Computed values

At the PBEsol+U+D3(BJ) level, a 2D form of NpSeO5 shows an electron affinity χ of 4.72 eV.
According to LDA (VWN), Ti2CoPd2Si4 [P-3m1, trigonal] has a density of electronic states g(E) within roughly 0.2 eV on either side of the Fermi level of 0.591 states/eV per atom.
At the r2SCAN level, Ca3LuNP2 [Immm] shows a formation energy of -1.45 eV per atom.
At the AK13 level, Ga2AlB2As5 [Cm, monoclinic] (remark: doubtful) shows an electron effective mass m* of 0.28 m_e.
At the PBEsol level, ScPd6Pb2 [P-62m, hexagonal] shows a lowest ω_opt(Γ) (< 0 if imaginary) of 31.25 cm^-1.
At the r²SCAN+SOC level, Cs4In4As3P [P1, triclinic] (remark: doubtful) shows a mh* (harmonic average over directions) of 1.486 m_e.
At the rVV10 level, C3S8 [P-1, triclinic] (at 3 gigapascals) shows a V/N of 18.1 Å3/atom. In experiments on C3S8 (P-1) at ambient pressure, the volume is 20.98 Å³/atom (diffraction).
According to evGW0@r²SCAN, ScBiO4 [Cmmm, orthorhombic] ((010) in-plane biaxial strain of +1%) has a calculated VBM–CBM gap of 1.85 eV.
At the r²SCAN-L level, AgAuNiSn [P3m1, trigonal] shows a V/N of 18.1 Å3/atom.
According to r2SCAN, Cs2RbKCd4P4 [C2/m, monoclinic] ((010) in-plane biaxial strain of -2%) has an electron effective mass m* of 0.09 m_e.
At the PET-OMat-S (machine-learned potential) level, Cd5Li4 [I4/mmm, tetragonal] shows a V/N of 19.9 Å3/atom.
According to SevenNet-l3i5 (machine-learned potential), RbCuSe [P63/mmc] has an elastic stiffness coefficient c44 of 11.65 GPa, a Poisson's ratio (Hill) of 0.272, a polycrystalline P-wave velocity of 3.562 km s⁻¹, a shear sound speed (polycrystalline) of 1.993 km s⁻¹ and a Debye temperature derived from elastic moduli of 219.8 K.
At the LDA level, FeCo2Al3 [I4/mmm] (I4/mmm order with 67% unlike pairs) shows a calculated VBM–CBM gap of 0.00 eV.
According to r²SCAN-L, ordered TiIn0.8Ga0.2 [P4/mmm, tetragonal] (+1.5% uniaxial strain parallel to [110]) has a density of electronic states g(E) within roughly 0.2 eV on either side of the Fermi level of 0.797 states/eV per atom.
At the r2SCAN level, Zn2HgS3 [P1, triclinic] shows a calculated VBM–CBM gap of 1.17 eV.
According to RPA@r²SCAN, TiVS2 [P-3m1, trigonal] has a ΔE vs. P-31m order of -2.193 meV atom⁻¹.
At the rev-vdW-DF2 level, FeNi5Al [P4/mmm] (remark: not the ground state; doubtful: it includes the strain energy of another functional's geometry) shows a formation energy of -0.04 eV per atom.
At the r²SCAN+D3(BJ) level, K2CuC2O6 [Fdd2] (at 6 GPa) shows a V/N of 12.0 Å3/atom. Experimentally, K2CuC2O6 (Fdd2) at ambient pressure has a volume of 14.11 Å³/atom (diffraction).
At the BLYP level, CrFe3 [P-6m2] shows a formation energy of 0.22 eV per atom.
At the PBEsol level, CaYSe2 [R-3m, rhombohedral] shows a compression modulus of 68 GPa.
At the SevenNet-0 (machine-learned potential) level, K2VFCl4 [P4/mmm, tetragonal] shows a compression modulus of 17 GPa.
According to BEEF-vdW, Mn3Pd4In [I4/mmm, tetragonal] (at 8 gigapascals) (remark: not the ground state; doubtful: it relaxed to a cell whose proportions differ from the given one's by over 8%) has a density of electronic states g(E) within roughly 0.2 eV on either side of the Fermi level of 0.465 states/eV per atom, a spin polarisation near the Fermi level of -31.28 % and a maximum local spin moment of 4.009 μB.
According to PET-MAD-S 1.6 (machine-learned potential), WMoAuAl5 [Pmm2, orthorhombic] (remark: without LO-TO splitting) has a highest Γ-point phonon frequency of 407 cm^-1.
According to r2SCAN, Hf2Ge [I4/mcm, tetragonal] has an a-axis lattice constant of 6.596 Å, a lattice parameter c of 5.294 Å, a crystallographic density Dx of 12.39 g/cm3, a mean distance to the closest neighbouring atom of 2.764 Å, a shortest Hf–neighbor distance in the first coordination shell of 2.823 Å and a longest Hf–neighbour distance in the first coordination sphere of 3.526 Å. When it is measured, a = 6.596, c = 5.291 Å (polycrystal, X-ray powder diffraction).